Computed values

Cd2AsH in P4/mmm was studied in PW91, where its volume equals 19 Å³/atom.
alpha-cristobalite-like CO<sub>2</sub> was studied in GGA-PBEsol, where its volume equals 8 Å³/atom. Experimentally, CO2 (Pa-3) has a volume of 14.82 Å³/atom (150 K, diffraction).
Within GGA-PBE, In3AlP2As2 in R3m is found to have a volume of 26 Å³/atom.
MgCdCo<sub>4</sub>O<sub>6</sub> in P3m1 ((0001) plane strained biaxially by +1.5%) was studied in GGA-PBE, where its volume equals 13 Å³/atom.
Within GGA-PBEsol, InGa<sub>5</sub>As<sub>6</sub> in P31m is found to have a volume of 24 Å³/atom.
CaMg9Co2 in P6/mmm was studied in GGA-PBE, where its volume equals 22 Å³/atom.
Within PET-OMat-S (machine-learned potential), HfTaAl<sub>3</sub>C<sub>4</sub> in P-6m2 is found to have a volume of 12 Å³/atom.
Be<sub>2</sub>ZnCdO<sub>4</sub> in Pm (uniaxially strained by -1% along [100]) was studied in MACE-MPA-0 (machine-learned potential), where its volume equals 10 Å³/atom.
Within SevenNet-l3i5 (machine-learned potential), CoPtNi2 in Pmmm is found to have a volume of 12 Å³/atom.
Ti<sub>2</sub>TaAlRu<sub>4</sub> in P4/mmm was studied in PET-OMat-S (machine-learned potential), where its volume equals 15 Å³/atom.
Sc2Al3B3N8 in Pm was studied in GGA-PBEsol, where its volume equals 9 Å³/atom.
Within GFN1-xTB (tight binding), In6Al2P7As in P3m1 is found to have a volume of 25 Å³/atom.
Within PET-OMat-S (machine-learned potential), C14 Laves phase TaFe<sub>2</sub> is found to have a volume of 13 Å³/atom.
Within GGA-PBEsol, NaAgO in F-43m is found to have a volume of 15 Å³/atom. As measured, NaAgO (I-4m2) has a volume of 17.37 Å³/atom (diffraction).
rock-salt ZnTe was studied in GGA-PBE, where its volume equals 24 Å³/atom. Experiment gives ZnTe (F-43m) a volume of 28.22 Å³/atom (diffraction).
cubic CsPbBr3 in Pm-3m (-0.75% biaxial strain in the (001) plane) was studied in PET-MAD-S 1.6 (machine-learned potential), where its volume equals 41 Å³/atom. As measured, unstrained CsPbBr3 (Pm-3m) has a volume of 40.45 Å³/atom (diffraction).
Within SevenNet-l3i5 (machine-learned potential), SrNi<sub>2</sub>As<sub>2</sub> in P4/nmm is found to have a volume of 18 Å³/atom.
SnSi<sub>5</sub>C<sub>6</sub> in P3m1 was studied in GGA-PBEsol, where its volume equals 11 Å³/atom.
Within GGA-PBEsol, TaNbAsP in Imm2 (uniaxially strained by -1.5% along [100]) is found to have a volume of 16 Å³/atom.
hawleyite (CdS) was studied in r²SCAN, where its volume equals 25 Å³/atom. Experimentally, CdS (F-43m) has a volume of 24.81 Å³/atom (diffraction).
Within r²SCAN, vacancy-ordered double perovskite Cs2SnCl6 in Fm-3m is found to have a volume of 32 Å³/atom. In experiments on it, the volume is 30.97 Å³/atom (diffraction).
Within SevenNet-0 (machine-learned potential), CoNi<sub>3</sub>Al<sub>4</sub> in P4/mmm (at 6 GPa) is found to have a volume of 12 Å³/atom.
Within GGA-PBE, NaCl-type AgCl is found to have a volume of 22 Å³/atom. Measurements on it find a volume of 21.33 Å³/atom (diffraction).
Within PBE+D3(BJ), Li2O in Fm-3m (-2% biaxial strain in the (111) plane) is found to have a volume of 7 Å³/atom. When unstrained Li2O (Fm-3m) is measured, the volume is 8.18 Å³/atom (diffraction).
tetradymite-type Bi<sub>2</sub>Se<sub>2</sub>Te was studied in rev-vdW-DF2, where its volume equals 31 Å³/atom. In experiments on Bi2Se2Te (R-3m), the volume is 29.43 Å³/atom (diffraction).
Within LDA, Au<sub>3</sub>AgIn in P3m1 ((0001) plane strained biaxially by -1%) is found to have a volume of 19 Å³/atom.
Within LDA, NbMo3 in Cmmm is found to have a volume of 16 Å³/atom.
Within r2SCAN+D3(BJ), ordered Sb<sub>2</sub>S<sub>1.5</sub>Te<sub>1.5</sub> in C2/m ((001) plane strained biaxially by +2%) is found to have a volume of 30 Å³/atom.
Within GGA-PBE, Ba<sub>2</sub>TiRuO<sub>6</sub> in P4/mmm ((100) plane strained biaxially by +0.5%) is found to have a volume of 13 Å³/atom.
CoSi in Pnma was studied in GGA-PBE, where its volume equals 12 Å³/atom.
Within LDA, PtIrNi<sub>2</sub>Si<sub>2</sub> in P3m1 is found to have a volume of 13 Å³/atom.
Within GGA-PBEsol, β-SiC ((110) plane strained biaxially by +3%) is found to have a volume of 11 Å³/atom. When unstrained SiC (F-43m) is measured, the volume is 10.35 Å³/atom (diffraction).